Rb4CdAsP (space group R3m, no. 160) by HSE06@PBE => computed electronic band gap 1.15 eV
Cd3ZnS3Se (space group Ima2, no. 46) by Stillinger-Weber (force field) => bulk elastic modulus 65 GPa
BiInSe3, sheet by GGA-PBE => unit cell dimension a 4.081 Å, unit-cell parameter b 7.110 Å, mean nearest-neighbour (NN) spacing 2.793 Å, thickness d from the bottommost to the topmost atom 6.802 Å, shortest bond length from Se to its first coordination sphere 2.734 Å, d_max from Se to its first coordination shell 3.144 Å
Cs2HgS2O6 (space group R-3m, no. 166) by GGA-PBEsol (remark: doubtful) => direction-averaged hole mass mh (harmonic mean) 7.133 m_0
AlAsO4 (space group I-4, no. 82), +1.6% equibiaxial strain in (001) by r²SCAN => computed electronic band gap 5.06 eV
BaSrAl2As2 (space group Pm, no. 6) by GGA-PBE => cell volume per atom 28.5 A^3/atom
griceite (LiF), under uniaxial strain of +0.5% in the [001] direction by GGA-PBEsol => cell volume per atom 8.0 A^3/atom; vs experiment: unstrained LiF (Fm-3m): volume = 8.17 Å³/atom (diffraction)
Bi4O4TeSe (space group Cmmm, no. 65), under uniaxial strain of +2% in the [010] direction by MACE-MPA-0 (machine-learned potential) => energy difference ΔE with respect to the unstrained lattice 2.006 meV per atom, applied uniaxial stress (σ > 0 for tension) 1.607 GPa